## ilmenite-type MgMnO3
r2SCAN+U results
formation energy: -2.39 eV per atom

## HfTi2C3 (P-3m1)
r²SCAN results
formation energy: -0.97 eV per atom

## ordered ZnSe0.5S0.5 (P-4m2, No. 115)
r²SCAN results
formation energy: -0.91 eV per atom

## SiAsS (Pnna, No. 52)
vdW-DF3-opt2 results
formation energy: -0.37 eV per atom

## OsGa3 (P42/mnm, No. 136)
r²SCAN results
formation energy: -0.29 eV per atom
experimental value: formation enthalpy -110 kJ/mol (298 K, direct synthesis calorimetry)

## Bi5Fe2O12 (C2/m, No. 12)
r2SCAN+U results
formation energy: -1.33 eV per atom

## MnCo3Ga2 (Cmmm, No. 65)
r²SCAN results
formation energy: -0.20 eV per atom

## ScZr6N8 (Fm-3m, No. 225)
r²SCAN results
formation energy: -1.90 eV per atom

## ordered MgTe0.2Se0.8 (I-4m2, No. 119)
HSEsol results
formation energy: -1.32 eV per atom

## Mg3RuO6 (R-3, No. 148)
r²SCAN results
formation energy: -2.12 eV per atom

## KLiZnS2 (I-4m2, No. 119)
r²SCAN results
formation energy: -1.32 eV per atom

## 1T-TiTe2
vdW-DF3-opt2 results
formation energy: -0.71 eV per atom
experimental value: formation enthalpy -50.9 kcal/mol

## zinc-blende CdTe (F-43m)
HSEsol results
formation energy: -0.54 eV per atom
experimental value: formation enthalpy -102.5 kJ/mol (ZnS type, 298 K)

## Rb2CrSe3 (Cmcm, No. 63)
r²SCAN results
formation energy: -1.04 eV per atom

## Sc2Co21B6 (Fm-3m, No. 225)
r²SCAN results
formation energy: -0.19 eV per atom

## Ru5ZnSi4 (R-3m)
r²SCAN results
formation energy: -0.59 eV per atom

## GaCr3S6 (I41/amd)
r²SCAN results
formation energy: -1.00 eV per atom

## Bi7Ta3O18 (P1)
r²SCAN results
formation energy: -2.02 eV per atom

## Li6Zr2O7 (C2/c, No. 15)
HSE results
formation energy: -2.67 eV per atom

## Sc2Ni3P4 (P-4m2, No. 115)
r²SCAN results
formation energy: -1.04 eV per atom

## SrAuO2 (C2/m, No. 12)
HSE results
formation energy: -1.49 eV per atom

## LiAl2Te3I (Cm, No. 8)
r2SCAN+rVV10 results
formation energy: -0.75 eV per atom

## V13Rh3 (Amm2, No. 38)
r²SCAN results
formation energy: -0.26 eV per atom

## Mg2Pt3O8 (P63mc, No. 186)
r²SCAN results
formation energy: -1.34 eV per atom

## PbTiO4 (I41md, No. 109)
r2SCAN+U results
formation energy: -2.11 eV per atom

## Ti8Rh7Al15 (Imm2, No. 44)
r²SCAN results
formation energy: -0.83 eV per atom

## MgNi2F6 (P42/mnm)
r2SCAN+U results
formation energy: -2.82 eV per atom

## Ho4PdGa12 (Im-3m, No. 229)
r²SCAN results
formation energy: -0.64 eV per atom

## Co2Mn3O8 (Pmn21)
HSE results
formation energy: -1.66 eV per atom

## Mn2AlN (P63/mmc, No. 194)
r²SCAN results
formation energy: -0.44 eV per atom

## Ti4O5 (I4/m, No. 87)
r2SCAN+U results
formation energy: -2.90 eV per atom

## Gd3RuO7 (Cmc21, No. 36)
r²SCAN results
formation energy: -2.96 eV per atom